DFT results

We ran GGA-PBEsol on ZnCuMn4O8 (space group F-43m) and found that its volume is 9.6 Å³ per atom.
We ran SevenNet-0 (machine-learned potential) on Zr3Co3GeSi2 (space group P-62m) and found that its volume is 15.2 Å³ per atom.
When Mo4Se5S3 (space group Cm) (+0.5% uniaxial strain along [010]) is calculated with PET-MAD-S 1.6+D3(BJ) (machine-learned potential), the volume is 19.8 Å³ per atom.
We ran GGA-PBE on PtCoRuSi6 (space group Imm2) (remark: doubtful) and found that its volume is 14.7 Å³ per atom.
We ran PET-OMat-S (machine-learned potential) on Ge7Si (space group P3m1) and found that its volume is 23.4 Å³ per atom.
When fluorite-type CoSi2 (space group Fm-3m) (+3% uniaxial strain along [110]) is calculated with DFT-LDA, the volume is 12.4 Å³ per atom. Measurements on unstrained CoSi2 (Fm-3m) find a volume of 12.87 Å³/atom (diffraction).
We ran r²SCAN on NiCo2Si6 (space group P-3m1) (at 4 GPa) and found that its volume is 12.3 Å³ per atom.
We ran BLYP on PbSnBa2O6 (space group P4/mmm) (at 12 GPa) and found that its volume is 15.1 Å³ per atom.